{"formula": "Ti6Rh7Al16", "sg": "Fm-3m", "xc": "HSE12s", "electronic density of states near the Fermi level (within about 0.4 eV) [states/eV per atom]": 0.441}
{"formula": "CsGdMnSe3 (cesium gadolinium manganese selenide)", "sg": "Cmcm", "case": "V(Se)× (next to 2 Mn), 36 atoms/cell", "xc": "B3PW91", "remark": "not the ground state; doubtful: the run may have ended in a false, metastable or unconverged electronic or spin state", "theoretical widest gap in the density of states around EF [eV]": 1.084, "net μ_spin per cell [μB]": 70}
{"formula": "Ca-Ni-Sn compound CaNi4Sn2", "sg": "I4/mcm", "case": "Bi(Sn), 1 out of 8", "xc": "DFT-HSE06", "electronic density of states near the Fermi level (within about 0.4 eV) [states/eV per atom]": 0.398}
{"formula": "open-framework silicon (Si24)", "sg": "Cmcm", "xc": "DFT-r2SCAN", "length of lattice vector a [Å]": 3.829, "lattice constant b [Å]": 10.72, "c-axis lattice parameter [Å]": 12.69, "experiment": "a = 3.818, b = 10.692, c = 12.637 Å (powder X-ray diffraction, on the paper's own axes)"}